compound & symmetry & case & experimental value & theory & result \\
\hline
PtCoOSe & R3m, rhombohedral & +1.5% uniaxial strain along [1-100] & - & optB88-vdW & mean Fermi velocity 3.211 10⁵ m/s; energy relative to the unstrained cell 0.989 meV/atom; uniaxial stress, positive in tension 1.658 GPa \\
CuO & Fm-3m & at 16 GPa & CuO (C2/c) at ambient pressure: volume 10.13 Å³/atom (diffraction) & DFT (PBEsol) & volume 9 Å³ per atom \\
rhombohedral Sb & R-3m & - & volume 29.96 Å³/atom (4 K, diffraction) & r²SCAN+D4 & volume 31 Å³ per atom \\
NbWV2O8 & P2/m & - & - & DFT (PBE) & volume 11 Å³ per atom \\